First-principles data

- MgNiGe (P4/nmm): r²SCAN formation energy -0.34 eV/atom
- Li4Zn3Ge (P-4m2), wavelength: 633, thickness: 10: GGA-PBEsol redness a* less yellowness b* 13
- Rb2NiP (P-3m1): r²SCAN+rVV10, from the Fermi surface mean plasma frequency 3.21 eV
- 1T-PtS2 (P-3m1): r²SCAN+rVV10, averaged at 300 K mean hole mass 0.78 mₑ
- Na2O2 (Cmce): r²SCAN+rVV10 volume 12.6 Å³/atom [measured: Na2O2 (P-62m): volume = 12.40 Å³/atom (diffraction)]
- MoAl3B8 (Cmmm): r²SCAN reflectance at 58.4 nm by TDDFT 42.1 %, reflectance at 30.4 nm by TDDFT 0.71 %, depth of absorption at 58.4 nm by TDDFT 9.2 nm, depth of absorption at 30.4 nm by TDDFT 33.2 nm
- K8Li6Be6SiF30 (P3): r²SCAN+rVV10 volume 15.3 Å³/atom
- AuI2Cl (P41212), no spin: r²SCAN+rVV10 density 6.25 g/cm³, cohesive energy 2.19 eV/atom
- AuZnGe (F-43m): r²SCAN formation energy -0.06 eV/atom
- CsAlH5As3O12 (Cc): r²SCAN volume 11.8 Å³/atom [measured: volume = 11.69 Å³/atom (293 K, diffraction)]
- Tl2PbS2 (R-3m): r²SCAN magnetic moment 0.00 μB/atom
- ZnFe6O7 (R-3): r²SCAN+U largest atomic moment 3.41 μB, magnetisation 0.00 T, lead of parallel spins over the best other order -37 meV per magnetic atom
- SrBi2S4 (R-3m): HSE computed least direct gap 1.94 eV
- CsTlI3 (R-3): r²SCAN+rVV10 density-of-states mass of the electrons 0.59 mₑ, electron mass in the lightest direction 0.23 mₑ, electron mass in the heaviest direction 0.36 mₑ, electrons' distance to the next band at their edge 4.26 eV, density-of-states mass of the holes 3.36 mₑ, hole mass in the lightest direction 0.57 mₑ
- KBeBr2Cl (C2/m): HSE computed band gap 5.85 eV
- AgLuS2 (I41md): HSE computed band gap 1.90 eV
- CuInMoO5 (C2): r²SCAN formation energy -1.56 eV/atom
- MgInCl3 (Pm-3m): r²SCAN+rVV10 formation energy -1.72 eV/atom
- HgPt3S4 (P21/c): r²SCAN+rVV10 density 9.67 g/cm³, cohesive energy 4.36 eV/atom
- Zr4V3O9(PO4)3(P2O7) (P-1): r²SCAN magnetic moment 0.00 μB/atom
- K4ZrTiO6 (Cm): r²SCAN volume 16.9 Å³/atom
- NaBaSb (Pnma): r²SCAN+rVV10 density 4.53 g/cm³, energy above competing phases -77 meV/atom, cohesive energy 3.12 eV/atom
- KZnP (P63/mmc): r²SCAN hole mass in the heaviest direction 7.16 mₑ, holes' distance to the next band at their edge 0.00 eV, electrons' least distance to the next band, among the states near their edge 0.74 eV, holes' least distance to the next band, among the states near their edge 0.00 eV, distance from the electrons' edge to the other spin's 0.00 eV, distance from the holes' edge to the other spin's 0.00 eV
- RaBaTi2O6 (R3m): r²SCAN formation energy -3.35 eV/atom
- PbLaO2I (Cmcm): HSE06, of the electrons alone, at long wavelengths birefringence 0.111, refractive index 2.200
- LuYB2O6 (P-1): r²SCAN volume 10.7 Å³/atom
- GaAlGeO5 (C2/m): HSE computed least direct gap 5.30 eV, density 4.71 g/cm³
- NaI2O4F3 (C2/m): DD-r²SCANH with spin-orbit coupling excess of the least direct gap over the band gap by DD-r2SCANH 0.13 eV
- BaCd (Pm-3m): r²SCAN volume 38.1 Å³/atom
- ZnSe2O4 (P21/c): r²SCAN+rVV10 magnetic moment 0.00 μB/atom
- PbBi2S4 (Pnma): r²SCAN formation energy -0.50 eV/atom
- RbCaAs (P4/nmm): r²SCAN+rVV10 magnetic moment 0.00 μB/atom